Computed values

Ru2NiCuAl2 (#99), at a pressure of 5 GPa by r2SCAN => mean atomic volume 12.3 Å³/atom
Mg2Cu4SiGeS6Se2 (#8), at a pressure of 5 GPa by PBEsol => mean atomic volume 18.3 Å³/atom
SrNbF6 (Fm-3m), -3.6% uniaxial strain along [110] by MS2 => mean atomic volume 21.2 Å³/atom
Ag2SO3 (P21/c) by r2SCAN => mean atomic volume 14.6 Å³/atom; vs measured: volume = 14.69 Å³/atom (diffraction)
GaBiV2O8 (#2) by PBEsol => mean atomic volume 11.5 Å³/atom
Ba2MgBi2 (#36), ε_[010] = -2.4%, uniaxial by PBEsol => mean atomic volume 38.6 Å³/atom
BeCdHg4Zn2Te8 (#8) by r2SCAN => mean atomic volume 32.0 Å³/atom
AlBiO3 (#12), (001) biaxial strain, ε = -2% by PET-OMat-S+D3(BJ) (machine-learned potential) => mean atomic volume 11.9 Å³/atom
TaW2Ge (#40) by PBEsol => mean atomic volume 15.6 Å³/atom
BaIn4As2 (#12) by PBEsol => mean atomic volume 27.4 Å³/atom
Al3B3N3SbP2 (#157), (0001) biaxial strain, ε = -0.75% by PET-OMat-S (machine-learned potential) => mean atomic volume 12.4 Å³/atom
Pd2CuSn (#123) by rev-vdW-DF2 => mean atomic volume 15.5 Å³/atom